Simulation summary

Q: What does rigid-ion Morse (force field) give for tetragonal BaTiO3 (P4mm) (+1.2% uniaxial strain along [001]) (remark: doubtful)?
A: The mean atomic volume is 13 Å^3/atom.
Measurements on unstrained BaTiO3 (P4mm) find a volume of 12.86 Å³/atom (diffraction).